InS (indium monosulfide) in Fmm2, no. 42 by LDA -> cell volume per atom 25.4 Å^3/atom; vs measured: InS (Pnnm): volume = 23.29 Å³/atom (diffraction)
cubic BAs in F-43m, at 12 GPa by AM05 -> average high-frequency dielectric constant 9.559, n_avg (long-wavelength limit, mean over directions) 3.092, birefringence (n_e − n_o) 0.000; vs measured: BAs (zincblende, F-43m) at ambient pressure: refractive index = 3.04 (at 908 nm)
ordered PbHg2Se1.5S1.5 in P1, no. 1, +3% (001) biaxial strain by DD-r2SCANH -> theoretical smallest valence-to-conduction band gap at the same k-point 2.238 eV
AuInSn in P4/nmm by HSE06 -> cell volume per atom 23.1 Å^3/atom
CuAu-ordered In0.5Ga0.5Sb by PET-OMAD-S (machine-learned potential) -> average lattice thermal conductivity at 300 K 10.76 W/(m·K), κ_L perpendicular to c at 300 K 11.08 W/(m·K), lattice thermal conductivity in the c direction at 300 K 10.12 W/(m·K), orientation-averaged phonon thermal conductivity at 300 K for isotopically pure material 10.84 W/(m·K); vs measured: In0.5Ga0.5Sb (alloy, F-43m): thermal conductivity = 0.053 W/(cm K) (polycrystal, 300 K)
In5P2As3 in Cm, at 1.5 GPa by PBEsol -> lowest optical-branch frequency at the BZ center (negative for an imaginary mode) 45.67 cm-1
Au5 Y1 in F-43m, no. 216 by HSE06 -> incompressibility 126 GPa
ordered Ga0.2Al0.8N in R3m, no. 160 by PBEsol -> elastic constant C13 83.22 GPa, elastic constant C33 431.1 GPa, elastic constant C44 99.92 GPa, Poisson's ratio (Hill) 0.256, empirical Vickers hardness estimate 17.56 GPa, polycrystalline longitudinal sound velocity 9.583 km/s
Al5 C3 N1 in P63mc, no. 186, +2% (0001) biaxial strain by PBEsol -> theoretical VBM–CBM gap 0.75 eV; vs measured: unstrained Al5 C3 N1 (alloy, P63/mmc): band gap = 2.2 eV
Ga2AlN3 in P3m1 by GW (G0W0 from HSE06) -> theoretical smallest valence-to-conduction band gap at the same k-point 4.206 eV; vs measured: Ga2AlN3 (alloy, P63mc): band gap = 4.09 eV (film, photoluminescence peak)
Al1 C2 in P6/mmm, no. 191, in the unit cell of AlB2 by r2SCAN -> lowest optical-branch frequency at the BZ center (negative for an imaginary mode) -1140 cm-1
Al2 Ir1 Pt1 in I-4m2, no. 119 by vdW-DF -> D(E) averaged from about 0.2 eV below to about 0.2 eV above E_F 0.459 states/eV per atom, avg. Fermi velocity v_F 5.188 10⁵ m/s